Formula	Space group	Method	G_iso [GPa]	Aggregate Young's modulus [GPa]	Poisson's ratio (polycrystalline average)	Elastic stiffness coefficient c11 [GPa]	Elastic stiffness coefficient c12 [GPa]	Elastic stiffness coefficient c13 [GPa]	measured
yttrium hexaboride (YB6)	Pm-3m	DFT-LDA	83.3	217	0.306	494	32.4	32.4	Young's modulus 383 GPa
alpha-BeH2	Ibam	r2SCAN+D4	27.2	61.9	0.136	53.5	2.7	3.5	-
hcp terbium metal	-	rVV10	24.0	60.4	0.260	72.0	23.5	25.6	shear modulus 22.8 GPa (hcp), Young's modulus 57 GPa (polycrystal, 298 K), Poisson's ratio 0.26 (polycrystal, 298 K), C11 69.24 GPa (α, close-packed hexagonal, single crystal, 300 K), C12 25 GPa (single crystal), C13 22.99 GPa (single crystal, 295 K, ultrasonic pulse superposition)
titanium tin carbide MAX phase	-	optB88-vdW	92.0	226	0.228	261	84.7	72.7	shear modulus 83.9 GPa, Young's modulus 207.4 GPa, Poisson's ratio 0.24
rock-salt calcia	-	r2SCAN meta-GGA	82.0	200	0.216	232	59.6	59.6	shear modulus 81.2 GPa (lime, 298 K), Young's modulus 200 GPa (ceramic), Poisson's ratio 0.223 (rock salt, 273 K, Hill average of single-crystal constants, ultrasonic pulse), C11 223 GPa (NaCl type, single crystal, 298 K, adiabatic), C12 62 GPa (200 K)
CaZn2	Imma	PBE0	25.5	64.2	0.258	111	11.1	27.0	-
MAX-phase Ti2GeC	-	BEEF-vdW	107	260	0.218	282	74.4	95.6	-
ZrGeO4	I41/a	optB86b-vdW	90.7	239	0.316	396	170	132	-
vanadium metal (V)	Im-3m	HSE06+D3	27.8	79.8	0.435	312	152	152	shear modulus 46.6 GPa (bcc), Young's modulus 127 GPa, Poisson's ratio 0.36 (commercial-purity metal), C11 229 GPa (single crystal, 300 K), C12 119 GPa (single crystal, 300 K)
312 MAX phase Ti3GeC2	-	MS2	142	341	0.202	384	96.2	100	shear modulus 142 GPa, Young's modulus 343 GPa (312 MAX phase), Poisson's ratio 0.19 (300 K, ultrasonic pulse echo)
B2 caesium bromide	-	SCAN	9.71	24.3	0.251	31.7	8.6	8.6	shear modulus 8.8 GPa, Young's modulus 22 GPa, Poisson's ratio 0.27, C11 31 GPa (single crystal, 293 K, ultrasonic), C12 8.4 GPa (CsCl structure, single crystal, 298 K, adiabatic, ultrasonic)
Bi2Ge3O9	P63/m	rVV10	30.2	76.3	0.265	106	26.6	36.2	-